First-principles data

Calculations on RbMgTlF4 (I4mm) (+2.4% biaxial strain in the (001) plane) with r2SCAN+D4 yield a calculated smallest direct gap of 4.785 eV.

As measured, MoNi4 (I4/m) has a band gap of 0 eV (metallic, no gap). With PBEsol+SOC, we obtain for MoNi4 (R-3m) a calculated band gap of 0.00 eV.

With r2SCAN+D3(BJ), we obtain for 1T-SnS2 (+0.75% [0001]/[11-20] shear strain) a lowest optical phonon at the zone centre (negative if imaginary) of 208.7 cm⁻¹.

With HSE, we obtain for Al4As3Sb (Pmm2) (pressure: 1.5 GPa) a calculated smallest direct gap of 1.478 eV.

With LAK, we obtain for α-Ta (-1% [001] uniaxial strain) a resistivity times mean free path, ρλ (in the basal plane) of 4.912 10⁻¹⁶ Ω m², a resistivity times mean free path, ρλ (along c) of 4.692 10⁻¹⁶ Ω m², an energy relative to the unstrained cell of 0.717 meV/atom and a uniaxial stress, positive in tension of -1.207 GPa.

With rigid-ion Morse (force field), we obtain for MgCoO2 (P4/mmm) (remark: not the ground state) an elastic constant C44 of 106.0 GPa, a Poisson's ratio (Hill average) of 0.251, a longitudinal speed of sound in a polycrystal of 7.663 km/s, a transverse speed of sound in a polycrystal of 4.417 km/s and an elastic Debye temperature of 688.6 K.

In the lab, unstrained MgO (Fm-3m) shows a band gap of 7.8 eV. Calculations on rock-salt MgO (+4.5% [001]/[110] shear strain) with B1WC yield a calculated smallest direct gap of 6.084 eV.

With HSE, we obtain for Co3Ni2 (C2/m) (remark: doubtful: the cell isn't fully relaxed) a volume of 11.4 Å³/atom.

Measurements on BaO (Fm-3m) find a bulk modulus of 74.06 GPa (298 K, isothermal). With r²SCAN, we obtain for rock-salt BaO (Fm-3m) a bulk modulus of 76 GPa.

Calculations on GdInO3 (R-3c) with HSE yield an electron effective mass of 0.39 m_e.

Calculations on Ge3SeS5 (R3) with HSE06+D3(BJ) yield a calculated band gap of 1.23 eV.

With GGA-PBEsol, we obtain for Ge7Si5C2 (R3m) a density of states within about 0.4 eV of the Fermi level of 0.127 states/eV per atom, a shear modulus (Hill average) of 54.80 GPa, a Young's modulus (Hill average) of 136.6 GPa, an elastic constant C11 of 153.1 GPa, an elastic constant C12 of 54.39 GPa and an elastic constant C13 of 45.51 GPa.